Simulation summary

Task: estimate the HISS+SOC result for baryte-type CsMnO4 (001) (7.9-Å-thick slab).
Answer: electron affinity 4.70 eV

Q: What does r2SCAN give for ordered Ga0.4Al0.6Sb (100) (space group I-4m2) (4.3-Å-thick slab)?
A: The electron affinity is 3.73 eV.

Task: estimate the HSE06 result for a two-dimensional structure of I1 La1 Tl1.
Answer: electron affinity 3.53 eV

Task: estimate the HISS result for a (100) thin film of Fr2 I4 Sn1 (approximately 9 Å thick, indexed in the ordered unit cell, with Cl on the outermost I sites).
Answer: electron affinity 2.97 eV

Task: estimate the HSE12 result for the (010) surface of Al2BAs3 (space group Imm2) (22.8 Å film).
Answer: electron affinity 3.69 eV

Q: What does HSE06 give for the (110) surface of CuGa2AsSe2 (space group Cmc21) (11.9 Å film)?
A: The electron affinity is 3.78 eV.

Q: What does r2SCAN give for the (11-20) surface of BiGaTeO6 (space group P312) (7.8 Å film)?
A: The electron affinity is 4.86 eV.

Q: What does HSE06 give for As1 Cd1 Na1 (110) (space group F-43m) (13.8-Å-thick slab)?
A: The electron affinity is 3.25 eV.

Q: What does PBEsol give for As2 Sr3 (010) (space group Immm) (6.0-Å-thick slab)?
A: The electron affinity is 2.51 eV.

Q: What does PBEsol+D3(BJ) give for As1 O6 Sb1 Sr1 (11-20) (space group P312) (10.2-Å-thick slab)?
A: The electron affinity is 4.61 eV.

Q: What does WC give for ZB InP (110) (6.2-Å-thick slab)?
A: The electron affinity is 4.54 eV.
Experimentally, the (110) surface of InP (F-43m) has an electron affinity of 4.4 eV ((110) face, derived from the photoelectric threshold).

Q: What does WC give for hexagonal YH3O3 (10-10) (10.8-Å-thick slab)?
A: The electron affinity is 1.77 eV.

Task: estimate the r2SCAN result for the (001) surface of CdTe (space group Pnma) (7.7 Å film) (remark: doubtful: the cells may differ in a second way, such as a distortion that only some of them made, so their differences needn't come from the stated change).
Answer: electron affinity 3.91 eV
When CdTe (F-43m) is measured, the electron affinity is 4.28 eV.

Task: estimate the AM05 result for the (100) surface of In4AlP3Sb2 (space group I-4m2) (8.6 Å film).
Answer: electron affinity 3.66 eV

Q: What does HSE12s give for a two-dimensional structure of S1 Se5 Sn2 Zr1 (space group Cm) (1 monolayer)?
A: The electron affinity is 5.45 eV.

Task: estimate the LDA result for S3 Sc2 (010) (space group Fddd) (10.3-Å-thick slab).
Answer: electron affinity 4.76 eV